Computed values

## MoS4Sn (Cmmm)
MACE-MPA-0 (machine-learned potential) results
lowest zone-center optical phonon frequency (negative if imaginary): -65.44 1/cm

## GaN, ε_biax = -0.75% in the (0001) plane
r²SCAN+D3(BJ)-ATM results
lowest zone-center optical phonon frequency (negative if imaginary): 141.3 1/cm
average high-frequency dielectric constant: 5.357
static refractive index n(0) averaged over directions: 2.314
measured: unstrained GaN (P63mc): electronic permittivity = 5.5; unstrained GaN (wurtzite, P63mc): refractive index = 2.6 (at 360 nm, near band-gap wavelength)

## beta-N4Si3
GGA-PBEsol results
lowest zone-center optical phonon frequency (negative if imaginary): 174.1 1/cm
average high-frequency dielectric constant: 4.311
static refractive index n(0) averaged over directions: 2.076
extraordinary minus ordinary refractive index: 0.019
measured: electronic permittivity = 4, refractive index = 2.05 (β, at 589 nm, least principal value)

## rutile (O2Ti), ε_biax = +1.5% in the (100) plane
GGA-PBE results
lowest zone-center optical phonon frequency (negative if imaginary): -150.2 1/cm